Simulation summary

According to r²SCAN, Y2ScIn3N6 (No. 5) (+2.4% [001] uniaxial strain) has a strain energy per atom of 6.009 meV atom⁻¹ and a uniaxial stress σ (positive in tension) of 6.210 GPa.
At the GGA-PBE level, Hf3ZrTiN5 (No. 44) shows a volume of 11.4 Å³ per atom.
At the GGA-PBE level, BeZn4Se5 (No. 119) shows a calculated smallest direct gap of 1.522 eV.
According to DFT-LDA, AuNiIn (P63/mmc) (remark: doubtful: it includes the strain energy of another functional's geometry) has a formation energy per atom of -0.08 eV/atom.
At the GGA-PBE level, SrPbTi2O6 (No. 225) shows a Poisson's ratio ν_H in the Hill approximation of 0.259, a longitudinal wave velocity of the polycrystalline aggregate of 6.831 km/s, a polycrystalline shear wave velocity of 3.896 km/s and a Debye temperature derived from elastic moduli of 557.2 K.
According to r²SCAN, Ca2Ni3O5 (Immm) has a total magnetic moment per atom of 0.46 μB per atom.
At the r²SCAN+rVV10 level, Pb4Sb2S5Te2 (No. 166) shows a volume of 27.7 Å³ per atom.
According to PET-MAD-S 1.6 (machine-learned potential), a two-dimensional (2D) nanosheet of HfWSe4 has a formation energy per atom of -0.86 eV/atom.
At the GGA-PBE level, Ag4InBi (No. 187) (at p = 8 GPa) shows a volume of 19.6 Å³ per atom.
At the DFT-LDA level, Ga3NAs2 (P3m1) shows a B_0 of 90 GPa.
At the r²SCAN+SOC level, Th3Tl5 (No. 63) shows a calculated VBM–CBM gap of 0.00 eV.
At the r²SCAN level, Nb4CN3 (No. 221) (keeping the Hf4CN3 lattice) shows a Poisson's ratio ν_H in the Hill approximation of 0.267, a longitudinal wave velocity of the polycrystalline aggregate of 7.252 km/s, a polycrystalline shear wave velocity of 4.089 km/s and a Debye temperature derived from elastic moduli of 596.5 K.
At the GFN1-xTB (tight binding) level, α-titanium (+3% [11-20] uniaxial strain) shows a strain energy per atom of 8.540 meV atom⁻¹ and a uniaxial stress σ (positive in tension) of 4.434 GPa.
According to GGA-PBEsol, HfNbC2 (No. 123) (+1.6% biaxial strain parallel to (100)) has a volume of 11.9 Å³ per atom.
At the PBEsol+D3 level, Ca2CuO2Cl2 (calcium copper oxychloride) (No. 139) (+1% biaxial strain parallel to (001)) shows a calculated VBM–CBM gap of 0.00 eV. As measured, unstrained Ca2CuO2Cl2 (I4/mmm) has a band gap of 2.0 eV (single crystal, 77 K, scanning tunnelling spectroscopy).
According to GGA-PBE, HfNbN2 (No. 156) (remark: doubtful) has an average distance from the Hf site to its 4 nearest neighbors of 2.102 angstrom.